{"compound": "Li4Ta3NbO12", "space_group": "R3", "method": "SevenNet-l3i5+D3(BJ) (machine-learned potential)", "cell volume per atom [A^3/atom]": 10.7}
{"compound": "cubic STO", "system": "Ga_{Ti} center, on 1 of 8 sublattice sites", "method": "WC", "calculated max. energy gap near E_F [eV]": 1.871, "calculated gap between the highest occupied and lowest unoccupied levels [eV]": 0.000, "observed": "undoped SrTiO3 (perovskite, Pm-3m): band gap = 3.25 eV (ellipsometry)"}
{"compound": "TiFe", "system": "(110) slab, film thickness ~8 Å", "method": "LDA", "N(E) within ~0.2 eV of E_F [states/eV per atom]": 0.966}
{"compound": "WMoS3Se", "space_group": "P3m1, no. 156", "system": "I_{Se} center, on 1 of 4 sublattice sites", "method": "PBE+D3(BJ)", "a [angstrom]": 3.188, "c [angstrom]": 12.44, "⟨d⟩ from the doped site to its 3 NNs [angstrom]": 2.773, "change in average atomic volume [%]": 1.781}
{"compound": "GaInO3", "space_group": "R-3, no. 148", "system": "(0001) surface, d_slab = 9.4 Å", "method": "PBEsol", "E_surf [J/m^2]": 1.16}
{"compound": "Li2NbBiO6", "space_group": "R-3, no. 148", "method": "r2SCAN", "θ_D from the mean sound velocity [K]": 549.0}
{"compound": "InGa2Se2S", "space_group": "Cm", "method": "PET-OMAD-S+D3(BJ) (machine-learned potential)", "enthalpy of formation [eV/atom]": -0.54}
{"compound": "VCoAg", "space_group": "Imm2, no. 44", "method": "PBE", "remark": "doubtful", "enthalpy of formation [eV/atom]": 0.19}
{"compound": "GaAl", "space_group": "C2/m, no. 12", "system": "(100) surface, d_slab = 4.7 Å", "method": "PBEsol", "WF [eV]": 4.29}
{"compound": "Al3InN4", "space_group": "P-43m, no. 215", "system": "Zn_{In} center, on 1 of 4 sublattice sites", "method": "PBE", "net spin magnetisation per cell [μB]": 0.999, "largest on-site spin moment [μB]": 0.111}
{"compound": "HfZr2Ti3N6", "space_group": "C2/m", "system": "(100) surface, 14.0 Å film", "method": "PBEsol", "average nearest-neighbor distance ⟨d_NN⟩ [angstrom]": 2.096, "film thickness t from the outermost nuclear positions [angstrom]": 12.38, "minimum distance between any two atoms [angstrom]": 1.989}
{"compound": "BiInTe3", "space_group": "C2/m, no. 12", "system": "free-standing 2D crystal, 2L", "method": "PBE0", "remark": "doubtful: the cells may differ in a second way, such as a distortion that only some of them made, so their differences needn't come from the stated change", "calculated E_gap [eV]": 1.06}
{"compound": "vanadium diselenide (VSe2)", "space_group": "P-3m1, no. 164", "system": "free-standing 2D crystal, thickness 1 layer", "method": "r2SCAN", "remark": "not the ground state", "N(E) within ~0.2 eV of E_F [states/eV per atom]": 0.446, "spin polarisation near the Fermi level [%]": 38.12, "largest on-site spin moment [μB]": 1.168}
{"compound": "Pb4Hf3ZrS12", "space_group": "Pm, no. 6", "method": "WC", "remark": "doubtful: it includes the strain energy of another functional's geometry", "ΔH_mix relative to PbZrS3 (Pnma) and PbHfS3 (Pnma) [meV atom⁻¹]": 0.153}
{"compound": "Ti2CrN3", "space_group": "P-3m1", "system": "(10-10) surface, 10.3 Å film", "method": "MACE-MPA-0 (machine-learned potential)", "E_surf [J/m^2]": 2.44}
{"compound": "Ca2ZnCoSi4O12", "space_group": "C2, no. 5", "method": "rigid-ion Morse (force field)", "cell volume per atom [A^3/atom]": 11.2}
{"compound": "VCoSi", "space_group": "F-43m, no. 216", "system": "(110) surface, d_slab = 7.7 Å", "method": "PBE", "E_surf [J/m^2]": 2.67}
{"compound": "BiSb3Se4Te2", "space_group": "Pm, no. 6", "method": "HSE06@PBE", "calculated smallest direct gap [eV]": 0.608}
{"compound": "HfTiN2", "space_group": "Pmmn, no. 59", "method": "PBE", "lowest Γ-point phonon frequency excluding acoustic modes (imaginary reported as negative) [cm-1]": 121.1}
{"compound": "tetragonal germania", "system": "(100) surface, d_slab = 11.1 Å", "method": "r2SCAN", "E_vac − E_VBM [eV]": 8.80}
{"compound": "In2GaSb3", "space_group": "I-4m2, no. 119", "system": "(100) surface, d_slab = 9.2 Å", "method": "PBE", "calculated smallest direct gap [eV]": 0.484}
{"compound": "diruthenium phosphide (Ru2P)", "space_group": "Pnma, no. 62", "system": "(010) surface, d_slab = 7.7 Å", "method": "PBEsol", "average nearest-neighbor distance ⟨d_NN⟩ [angstrom]": 2.314, "film thickness t from the outermost nuclear positions [angstrom]": 5.894, "minimum distance between any two atoms [angstrom]": 2.277}
{"compound": "HfZrTi2Si8", "space_group": "Cm, no. 8", "method": "PBE", "a [angstrom]": 7.234, "cell parameter along the b axis [angstrom]": 7.244, "c [angstrom]": 7.323}
{"compound": "ruthenium(IV) oxide (RuO2)", "system": "(100) slab, approx. thickness 9 Å, S instead of the outermost O", "method": "LDA", "calculated E_gap [eV]": 0.00}